Simulation summary

* La2Pt4Ga3Bi (P-4m2): r²SCAN partial DOS of Bi 6p states at E_F per eV and Bi atom 0.29
* C7H8N2S (P21/c, monoclinic): r2SCAN+rVV10 mean Bader effective charge Q_B of C 0.19 e, mean Bader effective charge Q_B of H 0.11 e, mean Bader effective charge Q_B of N -1.26 e, mean Bader effective charge Q_B of S 0.29 e
* intermetallic LaRuGa (P4/nmm, tetragonal): r²SCAN cell volume per atom 22.9 Å3/atom
* C15H8BrNS2 (P-1, triclinic): r2SCAN+rVV10 shear modulus G 4.8 GPa, Young's modulus E 12.7 GPa, Poisson's ratio ν 0.32, density 1.82 g cm⁻³, bulk modulus under hydrostatic loading 11.0 GPa, universal anisotropy 9.0
* Cs5RbCl6 (cesium rubidium chloride) (C2/m, monoclinic): r2SCAN+rVV10 electron effective mass along b 0.43 m0, electron effective mass perpendicular to that direction 0.42 m0
* Cs3Cd4F12 (cesium cadmium fluoride) (Im-3m, cubic): r²SCAN R(450 nm) 3 %, R(550 nm) 2 %, R(633 nm) 1 %, R(650 nm) 1 %
* CsIrWO6 (cesium iridium tungsten oxide) (Imma, orthorhombic): r²SCAN avg. Bader vol. (Cs) 34.7 Å^3, avg. Bader vol. (Ir) 11.1 Å^3, avg. Bader vol. (W) 8.6 Å^3, avg. Bader vol. (O) 13.2 Å^3
* Mn4CuZnN2 (manganese copper zinc nitride) (Amm2, orthorhombic): r²SCAN normalized volume derivative of the magnetic moment, (V/M)(dM/dV) 0.78, bulk modulus under hydrostatic loading 112 GPa
* intermetallic Mg5Ag6Al (Immm, orthorhombic): r²SCAN C_abs/V of a small sphere in water (400–700 nm) 11 μm²/μm³, C_abs/V of a small sphere in water (700–1350 nm) 4.5 μm²/μm³
* Pd8Bi4Se (Pmm2): r²SCAN unscreened plasma energy of the conduction electrons 3.19 eV, minimum unscreened ħω_p over polarizations 1.82 eV, lowest plasmon energy 13.13 eV, localized surface plasmon resonance quality factor −ε_1/ε_2 at 633 nm 0.34, solar absorptance at zero transmittance 35 %, daylight transmittance of a 10 nm film 23 %
* intermetallic TaFeRuGa (F-43m, cubic): r²SCAN m_e* 1.00 m0
* Ag2Au8Ge (silver gold germanide) (P4/mmm, tetragonal): r²SCAN stiffness matrix element C11 147 GPa, stiffness matrix element C12 116 GPa, stiffness matrix element C13 117 GPa, stiffness matrix element C33 139 GPa, stiffness matrix element C44 34.1 GPa, stiffness matrix element C66 22.0 GPa
* V5Sb(PO4)6 (P1, triclinic): r2SCAN+U electric field gradient V_zz at Sb 3.33 ×10²¹ V/m², (V_xx − V_yy)/V_zz at the Sb site 0.89, unsigned quadrupole coupling constant (QCC) of Sb 43.7 MHz, frequency of the uppermost Sb NQR line 11.8 MHz
* RaCuCmS3 (Cmcm, orthorhombic): r2SCAN+rVV10 separation of the two highest valence bands in the VBM spin channel 0.03 eV
* MoB2 (molybdenum boride) (P63/mmc, hexagonal): r²SCAN number of electrons in occupied 4d states per Mo atom 5.1, DOS-weighted average of E − E_F over occupied Mo 4d states -3.90 eV, number of electrons in occupied 2p states per B atom 2.4, DOS-weighted average of E − E_F over occupied B 2p states -5.66 eV
* CsAlO2 (Fd-3m): r²SCAN density of states effective mass for electrons 0.36 m0, effective density of states in the conduction band at 300 K 5.3e+18 cm^-3, energy of the next conduction band above the lowest one 1.01 eV, valence-band hole effective mass 2.0 m0, density of states effective mass of holes 10 m0, effective DOS N_v (T = 300 K) 8.3e+20 cm^-3
* LaTcNiSi2 (I-4m2): r²SCAN Re(ε) at 633 nm -2.7, imaginary relative permittivity (2nk) at 633 nm 17
* CsRb2GaO3 (C2/m): r²SCAN density of states effective mass for electrons 0.39 m0, effective density of states in the conduction band at 300 K 6e+18 cm^-3, energy of the next conduction band above the lowest one 1.83 eV, valence-band hole effective mass 12 m0, density of states effective mass of holes 11 m0, effective DOS N_v (T = 300 K) 9.1e+20 cm^-3
* Ag2TeSeS2 (Cc, monoclinic): r2SCAN+rVV10 m_h* at 6° from [10−1] 1.3 m0, b-axis hole effective mass 1.4 m0, m_h* at 4° from [101] 2.2 m0
* HgI2Br8 (C2/m): r2SCAN+rVV10 cell volume per atom 35.4 Å3/atom
* Cs4HF3 (Pm-3m, cubic): r2SCAN+rVV10 electric field gradient V_zz at H 0.00 ×10²¹ V/m², electric field gradient V_zz at F -0.02 ×10²¹ V/m², (V_xx − V_yy)/V_zz at the F site 0.00
* CdS (cadmium sulfide) (I4/m, tetragonal): HSE06 theoretical bandgap 2.32 eV [observed: CdS (P63mc): band gap 2.42 eV]
* CuAl5Se8 (copper aluminum selenide) (C2, monoclinic): r²SCAN stiffness matrix element C44 37.6 GPa, stiffness matrix element C55 17.0 GPa, stiffness matrix element C66 38.0 GPa, stiffness matrix element C15 0.4 GPa, stiffness matrix element C25 0.0 GPa, stiffness matrix element C35 -0.2 GPa
* NiInAtO6 (P42nm): HSE06 theoretical minimum direct band gap 0.83 eV, theoretical SOC-corrected band gap 0.83 eV
* Rb2Ni3S4 (rubidium nickel sulfide) (P63/mmc, hexagonal): r²SCAN energy separation ΔE to the next valence band 0.00 eV
* intermetallic SrPt2Au3 (P6/mmm, hexagonal): r²SCAN color coordinate L* 77, a* 0.00, CIELAB yellow-blue coordinate b* 2, C* value in CIELAB color space 2
* TmVO3 (thulium vanadium oxide) (Pnma, orthorhombic): r2SCAN+U (remark: 4f levels left out) theoretical minimum direct band gap 1.43 eV
* intermetallic MoFeNiRh (I-4m2, tetragonal): r²SCAN ε_2^inter(0.5 eV) 41, ε_2^inter(0.75 eV) 54, ε_2^inter(1 eV) 49, ε_2^inter(1.25 eV) 46, ε_2^inter(1.5 eV) 46, ε_2^inter(2 eV) 36
* C10H8F3NO (P-1, triclinic): r2SCAN+rVV10 electric field gradient V_zz at O -15.5 ×10²¹ V/m², (V_xx − V_yy)/V_zz at the O site 0.16, unsigned quadrupole coupling constant (QCC) of O 9.58 MHz, frequency of the uppermost O NQR line 2.86 MHz, electric field gradient V_zz at N -7.35 ×10²¹ V/m², (V_xx − V_yy)/V_zz at the N site 0.05
* intermetallic HfTaMo2 (P4/mmm, tetragonal): r²SCAN ħω_p 7.25 eV, √⟨v_F²⟩ 5.30 ×10⁵ m/s, bulk resistivity × electron mean free path 5.55 ×10⁻¹⁶ Ω m², smallest principal plasma frequency 7.15 eV, largest intraband plasma frequency 7.30 eV, best-axis ρλ 5.41 ×10⁻¹⁶ Ω m²
* Mg2Co2Ge (magnesium cobalt germanide) (P4/mbm, tetragonal): r²SCAN avg. Bader vol. (Mg) 6.1 Å^3, avg. Bader vol. (Co) 20.4 Å^3, avg. Bader vol. (Ge) 22.3 Å^3
* CuCoAlO4 (copper cobalt aluminum oxide) (P4122, tetragonal): r2SCAN+U (remark: One compound that might be among its lowest competing phases, Cu5Co19O32 (structure by analogy, space group R3m, with 56 atoms in its primitive cell), went uncalculated, so the energy above the hull may be too low) distance to the convex hull 18 meV atom⁻¹